trigonal Hf2Zr2SnS10 (P-3m1, trigonal), ε_biax = +1.5% in the (0001) plane, all other strains zero by PBE+D3(BJ) → mean distance to the nearest neighbour 2.567 Å, shortest distance from Hf to its first shell of neighbours 2.559 Å, longest distance from Hf to its first shell of neighbours 2.559 Å
monoclinic ordered Ge0.1Si0.9 (Cm, monoclinic) by Tersoff (force field) → volume 20.3 Å³/atom
monoclinic TlNiO2F2 (P21/m, monoclinic) by r²SCAN → net moment 0.17 μB/atom
cubic TaMo (Pm-3m, cubic), +1% biaxial strain parallel to (111) by EAM (force field) → volume 16.9 Å³/atom
1T-platinum(IV) selenide, -3% strain along the [1-100] axis, no transverse cell relaxation by PBE+D3(BJ) → mean distance to the nearest neighbour 2.497 Å, shortest distance from Pt to its first shell of neighbours 2.497 Å, longest distance from Pt to its first shell of neighbours 2.518 Å
4H-germanium by CHGNet 0.3.0 (machine-learned potential) → volume 23.9 Å³/atom; vs expt.: Ge (Fd-3m): volume = 22.64 Å³/atom (298 K, diffraction)
ScTeCl, 2D sheet by GGA-PBE → electron affinity 4.92 eV
delafossite copper tantalum nitride, +1.2% biaxial strain parallel to (0001) by r²SCAN → volume 12.6 Å³/atom; vs expt.: unstrained CuTaN2 (R-3m): volume = 12.38 Å³/atom (293 K, diffraction)
trigonal In2GaPAs2 (P3m1, trigonal) by r²SCAN → mean electron mass 0.04 m_e
orthorhombic Pb4C3Ge (Amm2, orthorhombic), -1% biaxial strain parallel to (010) by BLYP → density of states within about 0.2 eV of the Fermi level 0.265 states/eV per atom, energy relative to the unstrained cell 1.539 meV/atom, mean in-plane stress, positive in tension -0.998 GPa
monoclinic Ga2Al2N2AsP (P2, monoclinic), ε_biax = +1.5% in the (001) plane, all other strains zero by r²SCAN → mean distance to the nearest neighbour 2.103 Å, shortest distance from P to its first shell of neighbours 2.317 Å, longest distance from P to its first shell of neighbours 2.335 Å
cubic Mn3Ga (Fm-3m, cubic), -1% biaxial strain parallel to (001) by GGA-PBE (remark: not the ground state) → density 8.210 g/cm³, mean distance to the nearest neighbour 2.489 Å, shortest distance from Mn to its first shell of neighbours 2.489 Å, longest distance from Mn to its first shell of neighbours 2.489 Å, strain normal to the (001) plane 1.733 %; vs expt.: unstrained Mn3Ga (tetragonal, I4/mmm): density = 7184 kg/m³, or 7.184 g/cm³ (300 K, from X-ray cell)
trigonal Rb2PtC2 (P-3m1, trigonal), fixed K2PtC2 cell by HSEsol → computed band gap 1.87 eV
orthorhombic Pb4Sn2Nb2O13 (Imm2, orthorhombic) by revTPSS → mean electron mass 0.34 m_e
trigonal LaYSc2O6 (P-3m1, trigonal) by LDA → energy of formation -3.88 eV/atom
MgCdZn2O4 (P1), P1 order with 60% unlike pairs by GGA-PBE → energy relative to the Cm order -10.69 meV/atom
Ga3AlB2N6 (Cm) by r²SCAN → mean electron mass 0.37 m_e
orthorhombic GeHf2O6 (C222, orthorhombic) by GGA-PBE → static permittivity 4.9
trigonal Cd3Se2Te (P3m1, trigonal) by PBE0@PBE → computed band gap 1.56 eV
MAX-phase Zr2InN by LAK → density of states within about 0.2 eV of the Fermi level 0.384 states/eV per atom
rutile ruthenia, -1.2% biaxial strain parallel to (001) by GGA-PBEsol → lattice constant a 4.409 Å, lattice constant c 3.120 Å, density 7.287 g/cm³, mean distance to the nearest neighbour 1.917 Å, shortest distance from Ru to its first shell of neighbours 1.917 Å, longest distance from Ru to its first shell of neighbours 1.968 Å; vs expt.: unstrained RuO2 (P42/mnm): a = 4.491, c = 3.107 Å (295 K, powder X-ray diffraction); unstrained RuO2 (tetragonal, P42/mnm): density = 6.97 g/cm³ (relative density)
rhombohedral BaPbH6 (R-3m, rhombohedral) by WC → lowest optical phonon at the zone centre (negative if imaginary) -163.7 cm⁻¹
W3Mo (R-3m), +2% biaxial strain in the (0001) plane, other dimensions held by r²SCAN → density of states within about 0.2 eV of the Fermi level 0.441 states/eV per atom, mean Fermi velocity 7.787 10⁵ m/s, energy relative to the unstrained cell 26.64 meV/atom, mean in-plane stress, positive in tension 12.94 GPa
trigonal Au2In6Sn (P-3m1, trigonal), ε_biax = +2.4% in the (0001) plane, all other strains zero by SevenNet-0 (machine-learned potential) → energy relative to the unstrained cell 7.321 meV/atom, mean in-plane stress, positive in tension 1.705 GPa
tetragonal ordered Sn0.5Ge0.5O2 (I-4m2, tetragonal) by rigid-ion Morse (force field) (remark: without LO-TO splitting) → top optical phonon 838 cm-1
Mg3Cd3Mn2O8 (Pmm2) by r²SCAN (remark: not the ground state) → density of states within about 0.4 eV of the Fermi level 0.038 states/eV per atom, spin polarisation near the Fermi level 69.21 %, largest spin moment on one atom 4.534 μB
rhombohedral indium(II) sulfide (R3m, rhombohedral) by LDA → volume 25.0 Å³/atom; vs expt.: InS (Pnnm): volume = 23.29 Å³/atom (diffraction)
rock salt zinc monoxide (Fm-3m, cubic), uniaxial strain ε = -1% along [110] by PBE0@PBE → computed band gap 3.40 eV; vs expt.: unstrained ZnO (hexagonal): band gap = 3.3 eV (298 K, direct, approximate)
orthorhombic Na3MnTlIn (C2221, orthorhombic) by GGA-PBE → net moment 0.00 μB/atom
tetragonal Cs2MgH2F2 (I4/mmm, tetragonal), uniaxial strain ε = -1.5% along [001] by LDA → computed smallest direct gap 3.629 eV
rhombohedral Ga7PAs6 (R3, rhombohedral) by PET-MAD-S 1.6 (machine-learned potential) → energy of formation -0.45 eV/atom
AlB2As3 (P-6m2), at 2 GPa by LDA → density of states within about 0.4 eV of the Fermi level 0.260 states/eV per atom